| Compound | Space group | System | Functional | Remark | Formation energy per atom [eV/atom] | measured |
|---|---|---|---|---|---|---|
| NbMoC2 | P-62m, no. 189 | - | OFR2 | - | -0.27 | - |
| AuCu3-type TmPt3 | - | - | DFT-PBEsol | - | -0.83 | formation enthalpy = -364 kJ/mol (give or take 0.022, by direct synthesis calorimetry) |
| Co2Te2ClBr | Pmm2 | - | DFT (r2SCAN) | doubtful: it includes the strain energy of another functional's geometry | -0.39 | - |
| RbTeS2 | P1 | - | hybrid DFT (HSE06) | - | -0.53 | - |
| ordered PbZr0.75Ti0.25O3 | Cm, no. 8 | - | DFT-PBEsol | - | -2.49 | - |
| ordered Cd0.2Zn0.8Se0.7S0.1Te0.2 | C2, no. 5 | - | DFT-PBEsol | - | -0.58 | - |
| HfTiNbSn | P4mm, no. 99 | - | DFT-PBEsol | - | -0.30 | - |
| Ti3VMo4Pd4 | I4mm | - | hybrid DFT (HSE06) | - | -0.42 | - |
| In6Al2N4As3P | Cm, no. 8 | - | DFT (r2SCAN) | - | -0.21 | - |
| CsRh2As2 | I4/mmm, no. 139 | - | PET-OMat-S (machine-learned potential) | - | -0.62 | - |
| MnFe3Co3 | Fmm2, no. 42 | - | DFT (LDA) | doubtful: it includes the strain energy of another functional's geometry | 0.10 | - |
| W2Fe3Si | P63/mmc, no. 194 | - | DFT (r2SCAN) | doubtful | -0.15 | - |
| SnBiSe | P3m1, no. 156 | atomically thin sheet, layer count 1 | rVV10 | - | -0.13 | - |
| BaSnO2 | Pmmn, no. 59 | - | hybrid DFT (HSE06) | - | -1.98 | - |
| CsRbOsO4 | I-4, no. 82 | - | hybrid DFT (HSE06) | - | -1.32 | - |
| TaSn2Se6 | C2/m, no. 12 | - | r²SCAN+D3(BJ) | - | -0.56 | - |
| SrMg2As2 | P-3m1, no. 164 | - | DFT-PBEsol | - | -0.96 | - |
| Sc4BiS3 | Pmmm, no. 47 | - | DFT (r2SCAN) | - | -1.68 | - |
| L21 MgNi2Sb | - | - | TM | doubtful: it includes the strain energy of another functional's geometry | -0.29 | - |
| CoPt3 | R-3m, no. 166 | - | DFT-PBEsol | - | -0.04 | - |
| CdSn5O6 | Pm, no. 6 | atomically thin sheet, layer count 1 | MACE-MPA-0 (machine-learned potential) | doubtful: it includes the strain energy of another functional's geometry | -1.27 | - |
| Cu2HgGeTeS3 | Cm, no. 8 | - | DFT-PBEsol | - | -0.26 | - |
| Ag2PbBr4 | C2/m, no. 12 | - | DFT (LDA) | doubtful: it includes the strain energy of another functional's geometry | -0.75 | - |
| Ba2SrSnO | P4/mmm, no. 123 | - | DFT (r2SCAN) | - | -1.64 | - |
| Mg2Ru2Sn | P4/mbm | - | r²SCAN+SOC | doubtful: it includes the strain energy of another functional's geometry | -0.09 | - |
| LiSO3F | C2/m, no. 12 | atomically thin sheet, layer count 1 | SevenNet-0 (machine-learned potential) | doubtful: it includes the strain energy of another functional's geometry | -1.81 | - |
| MgRh2Si | Cmcm, no. 63 | - | DFT (r2SCAN) | - | -0.76 | - |
| In3AsS3 | Cm, no. 8 | - | PET-OMat-S (machine-learned potential) | - | -0.44 | - |
| HfPd2Au6 | C2/m, no. 12 | - | MACE-MPA-0 (machine-learned potential) | - | -0.33 | - |
| Y3Ag2PdSi2Ge | Amm2, no. 38 | - | DFT (r2SCAN) | - | -0.78 | - |
| Zr3Ru2NiGa3 | P-62m | - | PET-OMat-S (machine-learned potential) | - | -0.61 | - |
| Hf2Te3 | R-3 | - | r²SCAN+SOC | doubtful: it includes the strain energy of another functional's geometry | -0.89 | - |